1. L10 FePt (P4/mmm), on the lattice of RuPt: MS-PBEl magnetic moment 1.71 μB per atom; vs lab value: unstrained FePt (P4/mmm): net moment = 1.7 μB/atom
2. A15 Ti3Pt, -2% equibiaxial strain in (111): DFT-r2SCAN lowest optical phonon at the zone centre (negative if imaginary) 115.0 cm⁻¹
3. Li3Ag2HgAt6 (P31m): DFT-PBEsol formation energy -0.63 eV per atom
4. 2H-AuAlO2 (P63/mmc): DFT-r2SCAN volume 11.1 Å³ per atom
5. V4N (Cmmm, No. 65): DFT-PBEsol (remark: doubtful: it relaxed to a cell whose proportions differ from the given one's by over 8%) phonon-limited resistivity at 300 K 16.2 μΩ cm
6. In4Al3NP6 (R3m, No. 160): DFT-r2SCAN (remark: without LO-TO splitting) highest zone-center phonon 528 cm⁻¹
7. KMgRhCl6 (P312), on the lattice of RbMgRhCl6: DFT-r2SCAN lowest optical phonon at the zone centre (negative if imaginary) 65.15 cm⁻¹, mean electronic relative permittivity 2.889, long-wavelength refractive index (mean over directions) 1.700, birefringence (extraordinary less ordinary index) -0.193
8. Cd3MgO4 (Pmmm, No. 47): DFT-r2SCAN formation energy -1.63 eV per atom
9. Cu2CdGeTe4 (I-42m), at 2 GPa: DFT-r2SCAN lattice constant a 6.112 Å, lattice constant c 11.84 Å, density 6.175 g/cm³, mean distance to the nearest neighbour 2.582 Å, shortest distance from Cd to its first shell of neighbours 2.805 Å, longest distance from Cd to its first shell of neighbours 2.805 Å; vs lab value: Cu2CdGeTe4 (stannite, I-42m) at ambient pressure: density = 6.12 g/cm³ (300 K, X-ray); Cu2CdGeTe4 (tetragonal, I-42m) at ambient pressure: a = 6.127 Å (X-ray diffraction)
10. Pt2Al3 (R-3m, No. 166): DFT-PBEsol lowest optical phonon at the zone centre (negative if imaginary) 58.56 cm⁻¹
11. Si3C (P-4m2, No. 115), -0.8% equibiaxial strain in (001): DFT-r2SCAN (remark: doubtful) resistivity from phonons at 300 K (in the basal plane) 50.22 μΩ cm, resistivity from phonons at 300 K (along c) 86.89 μΩ cm, electron-phonon coupling constant λ 0.151, electrons' mean free path at 300 K 15.31 nm
12. AuAlS2 (I4/mcm, No. 140): LAK density of states within about 0.2 eV of the Fermi level 0.124 states/eV per atom
13. Nb4WCN4 (P-6m2, No. 187): DFT-HSE06 calculated band gap 0.00 eV
14. scandium oxide bromide (P4/nmm, No. 129): G0W0+BSE binding energy of the lowest direct exciton 0.651 eV, refractive index at 589 nm with excitons 2.166
15. Pb2Sn2S3Se (Cm, No. 8): EV93 calculated band gap 0.49 eV
16. strontium monotelluride (P6_3/mmc, No. 194), at 6 GPa: DFT-HSE06 lattice constant a 4.430 Å, lattice constant c 7.822 Å, density 5.377 g/cm³, mean distance to the nearest neighbour 3.219 Å, shortest distance from Te to its first shell of neighbours 3.219 Å, longest distance from Te to its first shell of neighbours 3.219 Å; vs lab value: SrTe (rock-salt, Fm-3m) at ambient pressure: density = 4.83 g/cm³
17. LiHgBiF6 (P3), +0.5% uniaxial strain along [0001]: HSE06+BSE binding energy of the lowest direct exciton 1.228 eV, energy of the lowest bright exciton 4.453 eV, refractive index at 589 nm with excitons 1.928
18. RhCuTe4 (P2/m, No. 10), ε_[100] = +1.6%, uniaxial: DFT-PBEsol density of states within about 0.2 eV of the Fermi level 0.448 states/eV per atom, energy relative to the unstrained cell 1.161 meV/atom, uniaxial stress, positive in tension 0.907 GPa
19. B4 magnesium selenide, -3% equibiaxial strain in (10-10): DFT-HSE06 volume 25.6 Å³ per atom
20. Ti5Co (P4/mmm, No. 123): AM05 density of states within about 0.2 eV of the Fermi level 1.228 states/eV per atom, spin polarisation near the Fermi level -2.09 %, largest spin moment on one atom 0.251 μB
21. CuInSiSe4 (I-4, No. 82): DFT-HSE06 calculated band gap 2.15 eV
22. white tin (elemental tin), ε_[001] = +1%, uniaxial: PET-MAD-S 1.6 (machine-learned potential) volume 27.7 Å³ per atom; vs lab value: unstrained Sn (I41/amd): volume = 27.06 Å³/atom (298 K, diffraction)
23. BaTaNbO6 (Cm): HSE12+SOC calculated band gap 5.64 eV
24. Na2HgSe2 (I4/mmm, No. 139), -1.6% equibiaxial strain in (001): DFT-r2SCAN energy relative to the unstrained cell 2.575 meV/atom, mean in-plane stress, positive in tension -0.913 GPa
25. AgInSe2O8 (C2/m, No. 12): DFT-r2SCAN lattice constant a 8.429 Å, lattice constant b 5.608 Å, lattice constant c 7.414 Å, density 4.820 g/cm³, mean distance to the nearest neighbour 1.744 Å, β of the conventional cell 90.73 °
26. Ba3PtAu2P3 (R32, No. 155): DFT-r2SCAN (remark: without LO-TO splitting) highest zone-center phonon 297 cm⁻¹
27. Nb5Pt (Cmmm): DFT-r2SCAN lowest optical phonon at the zone centre (negative if imaginary) 89.77 cm⁻¹
28. HfIr2Cu (P4/mmm, No. 123): DFT-PBEsol density of states within about 0.2 eV of the Fermi level 0.800 states/eV per atom, mean Fermi velocity 3.135 10⁵ m/s
29. Ti4NiAg (Cmmm), on the lattice of Ti4PdAg: r2SCAN+rVV10 density of states within about 0.2 eV of the Fermi level 0.631 states/eV per atom
30. Mg2PbSiSb4 (I-4, No. 82), -1.6% equibiaxial strain in (001): optB88-vdW volume 33.5 Å³ per atom
31. Ti3S5Se (Cm, No. 8): DFT (LDA) density of states within about 0.2 eV of the Fermi level 0.210 states/eV per atom
32. Sr3Mg2CoO6 (C2, No. 5): MACE-MPA-0 (machine-learned potential) transverse speed of sound in a polycrystal 2.796 km/s, elastic Debye temperature 372.2 K